Calculated properties

NaAgIn2Te4 (I-42m)
functional: DFT (PBEsol)
formation energy from the elements: -0.34 eV per atom

NaLi2CrO4(100) surface (I-42m), slab thickness = 12.5 Å
functional: DFT (PBEsol)
E_vac − EF: 4.16 eV

MgIrAgIn(110) surface (F-43m), slab thickness = 4.6 Å
functional: hybrid DFT (HSE06)
density of electronic states g(E) within roughly 0.2 eV on either side of the Fermi level: 0.433 states/eV per atom

Sc3SnCN (P-3m1), neutral Sc-on-Sn antisite, 36-atom cell
functional: r²SCAN+SOC
remark: doubtful: the average over energy may be far from the value at the Fermi level itself, and can even change the other way
density of electronic states g(E) within roughly 0.4 eV on either side of the Fermi level: 0.389 states/eV per atom

Mg2Sc3Pd3 (P63/mcm), zirconium substitutional on scandium (ZrSc), sublattice concentration 1/12
functional: hybrid DFT (HSE06)
substitution energy E_sub: 0.38 eV

GeS (P63mc)
functional: rVV10
atomic volume: 23.3 Å³/atom
expt.: GeS (Pnma): volume 20.48 Å³/atom (diffraction)

RhAl3 (P63/mmc), (0001) surface, 7.7 Å film
functional: r²SCAN+rVV10
density of electronic states g(E) within roughly 0.2 eV on either side of the Fermi level: 0.565 states/eV per atom

CaRh2Ge2 (P4/nmm)
functional: DFT (PBEsol)
remark: without LO-TO splitting
ω_max(Γ): 268 1/cm

Ti6Co7Al16 (Fm-3m), Ni substituting for Co (site 1 of 2), 1 in 7
functional: rMS-RPBEl
density of electronic states g(E) within roughly 0.4 eV on either side of the Fermi level: 0.640 states/eV per atom

La2HfRuAs2O2 (P-4m2)
functional: vdW-DF
calculated band gap: 0.00 eV

CaAg2Zn9 (C2/m), neutral zinc vacancy (VZn) (site 3 of 3), 36-atom host supercell
functional: DFT (r2SCAN)
remark: doubtful: a label or description may not fit the structure that was computed
average outward displacement of the defect's nearest neighbors: -0.234 Å
largest displacement magnitude among host-lattice atoms: 2.204 Å

Ni2AgIn (P-3m1), tin substitutional on indium (SnIn) (6-fold site), sublattice concentration 1/9
functional: r²SCAN+rVV10
density of electronic states g(E) within roughly 0.4 eV on either side of the Fermi level: 0.746 states/eV per atom

CdGaAsS(11-20) surface (R3m), slab thickness = 12.1 Å
functional: DFT (PBEsol)
valence band maximum below the vacuum level: 5.41 eV

Ti2Ag (I4/mmm), hafnium substitutional on silver (HfAg), sublattice concentration 1/9
functional: DFT (r2SCAN)
lattice constant a: 2.924 Å
lattice parameter c: 12.13 Å
average nearest-neighbor distance at the 12-coordinate dopant site: 2.946 Å
relative change in volume per atom: 1.193 %

Li4UO5 (I4/m), (110) surface, 14.2 Å film
functional: DFT (PBEsol)
surface energy γ: 0.54 J/m2

Sr3MgIn (Cmcm)
functional: DFT (LDA)
calculated band gap: 0.00 eV

ordered Sr0.5Ca0.5TiO3(100) surface (I-42m), slab thickness = 10.8 Å
functional: DFT (LDA)
remark: doubtful: it includes the strain energy of another functional's geometry
surface energy γ: 1.20 J/m2

Co3PtNi2, (001) thin film, t ≈ 10 Å, outermost Co atoms replaced with Fe
functional: hybrid DFT (HSE06)
remark: doubtful: the run may have ended in a false, metastable or unconverged electronic or spin state
magnetic moment: 1.61 μB/atom

ordered Ba0.5Sr0.5RuO3(100) surface (I-42m), slab thickness = 8.3 Å
functional: DFT (PBEsol)
density of electronic states g(E) within roughly 0.2 eV on either side of the Fermi level: 0.620 states/eV per atom
spin polarisation near the Fermi level: -7.02 %
maximum local spin moment: 0.918 Bohr magnetons

ZrSiC2 (P3m1), niobium substitutional on zirconium (NbZr), sublattice concentration 1/9
functional: hybrid DFT (HSE06)
remark: doubtful: it includes the strain energy of another functional's geometry
substitution energy E_sub: 0.86 eV

Mg2Rh3Si (Cmmm), neutral silicon antisite on the magnesium site (SiMg) (next to 2 Mg, 8 Rh and 4 Si), 36-atom host supercell
functional: DFT (PBEsol)
density of electronic states g(E) within roughly 0.4 eV on either side of the Fermi level: 0.213 states/eV per atom

IrRh2Pt(11-20) surface (R-3m), slab thickness = 12.2 Å
functional: DFT (r2SCAN)
E_vac − EF: 4.83 eV

YRh3P (I4mm), Pt substituting for Rh (12-fold site), 1 in 15
functional: SevenNet-l3i5 (machine-learned potential)
substitution energy E_sub: -0.23 eV

Sr3SiN3 (R-3)
functional: DFT (r2SCAN)
formation energy from the elements: -1.08 eV per atom